Computed values

Q: What does r²SCAN give for LaNi3ZnAl intermetallic [P2/m]?
A: The density is 7.26 g/cm³, the energy above competing phases is 50 meV/atom, the cohesive energy is 4.23 eV/atom and the states at Fermi level is 0.64 per eV per atom.

Task: estimate the r²SCAN result for Ni2CoGa intermetallic [Fm-3m].
Answer: shear modulus 43 GPa and Young's modulus 120 GPa

Experiment gives FeO (wüstite, Fm-3m) a formation enthalpy of -272 kJ/mol (298.15 K, actual composition about Fe0.95O).
Q: What does r²SCAN+U give for iron(II) oxide [I4/m]?
A: The formation energy is -1.26 eV per atom.

Q: What does PBE give for Lu(CN2)Cl [Cccm]?
A: The volume is 16.2 Å³ per atom.

Measurements on SrSn2As2 (R-3m) find a volume of 27.27 Å³/atom (diffraction).
Q: What does r²SCAN+rVV10 give for SrSn2As2 [R-3m]?
A: The volume is 27.5 Å³ per atom.

Task: estimate the r²SCAN result for K2TiS3 [C2/c].
Answer: net magnetic moment 0.00 μB per atom

Task: estimate the optB86b-vdW result for Ac4P2H2TeS [R3m].
Answer: formation energy -1.50 eV per atom

Task: estimate the r²SCAN result for YPt2SnSi (yttrium platinum tin silicide) [P4/nmm].
Answer: density 10.83 g/cm³, energy above competing phases 23 meV/atom, cohesive energy 5.71 eV/atom and states at Fermi level 0.50 per eV per atom

Task: estimate the r²SCAN result for VMnOsGe (vanadium manganese osmium germanide) [F-43m].
Answer: shear modulus 80 GPa and Young's modulus 211 GPa

Task: estimate the HSE06 result for Mn4Te3Se [I-42m].
Answer: calculated least direct gap 2.80 eV

Q: What does r²SCAN+rVV10 give for EuH2S2 [P21/m]?
A: The volume is 18.7 Å³ per atom.

Q: What does r²SCAN give for NiReO4 (nickel rhenium oxide) [C2/m]?
A: The calculated least direct gap is 0.81 eV.

Q: What does HSEsol give for LaCuMgSe3 [Cmcm]?
A: The calculated least direct gap is 1.94 eV, the density is 6.04 g/cm³ and the energy above competing phases is 9 meV/atom.

Task: estimate the PBE result for CsRhSn2S6 (cesium rhodium tin sulfide) [C2/m].
Answer: volume 30.2 Å³ per atom

In the lab, NaBF4 (Cmcm) shows a formation enthalpy of -1844.7 kJ/mol, or -3.1865 eV/atom (298 K).
Q: What does PBE0 give for ferruccite (sodium tetrafluoroborate)?
A: The formation energy is -3.10 eV per atom.

Q: What does r²SCAN+U+rVV10 give for CdMnWI7 (cadmium manganese tungsten iodide) [C2]?
A: The largest atomic moment is 4.60 μB, the magnetisation is 0.00 T and the lead of parallel spins over the best other order is -82.9 meV per magnetic atom.

Q: What does r²SCAN give for CsFeH3 [Pm-3m]?
A: The formation energy is 0.22 eV per atom.

Task: estimate the r²SCAN result for Re2CuSnSb4 (rhenium copper tin antimonide) [I-42m].
Answer: density 7.59 g/cm³, energy above competing phases 723 meV/atom, cohesive energy 3.33 eV/atom and states at Fermi level 0.72 per eV per atom

Q: What does r²SCAN give for LiVF6 (lithium vanadium fluoride) [C2/m]?
A: The formation energy is -3.04 eV per atom.

Q: What does HSE06 give for K4AgF5 (potassium silver fluoride) [Immm]?
A: The formation energy is -2.44 eV per atom.

Q: What does r²SCAN give for LaCuO(BO3) [P-6]?
A: The net magnetic moment is 0.00 μB per atom.

Measurements on VO (face-centred cubic, Fm-3m) find a formation enthalpy of -431.8 kJ/mol (298 K).
Q: What does r²SCAN give for vanadium monoxide [P-62m]?
A: The formation energy is -2.04 eV per atom.

Task: estimate the r²SCAN result for AlB2-type BaGa2.
Answer: volume 28.9 Å³ per atom

Q: What does HSE06 give for LiLuO2 (lithium lutetium oxide) [P21/c]?
A: The calculated band gap is 5.86 eV.